Simulation summary

| compound | symmetry | case | functional | remark | result | lab value |
|---|---|---|---|---|---|---|
| GaBN2 | R3m | - | MS2 | - | cell volume per atom 8.8 Å³ per atom | - |
| Li6CSe | P-6m2 | on the lattice of Li6CS | DFT (r2SCAN) | - | average nearest-neighbour interatomic distance 2.134 Å | - |
| IrPt | R-3m | - | DFT (r2SCAN) | - | average DOS within approximately ±0.2 eV of the Fermi level 1.258 states/eV per atom; Fermi-surface average of v_F 5.004 10⁵ m/s | - |
| ordered W0.5Mo0.5Se2 | Pmmn | - | r²SCAN+D3(BJ)-ATM | - | calculated minimum vertical band gap 1.372 eV | W0.5Mo0.5Se2 (alloy, P63/mmc): smallest direct gap = 1.56 eV (optical absorption at room temperature) |
| Hf2ZrSnSe8 | I-42m | - | optB88-vdW | - | harmonic average of the effective mass of holes over crystal directions 0.453 m_0 | - |
| Cs3Sb | P63/mmc | - | HSE06@PBE | - | calculated minimum vertical band gap 0.798 eV | Cs3Sb (alloy, Fd-3m): band gap = 1.6 eV (300 K) |
| ordered Hg0.5Zn0.5S | P3m1 | -0.8% uniaxial strain along [0001] | Stillinger-Weber (force field) | without LO-TO splitting | maximum zone-center phonon frequency (no LO-TO splitting) 453 1/cm | - |
| 4H-SiC | P63mc | +2.25% biaxial strain in the (0001) plane | DFT-LDA | - | static ε_r 10.7 | unstrained SiC (4H, P63mc): static permittivity = 10.2 |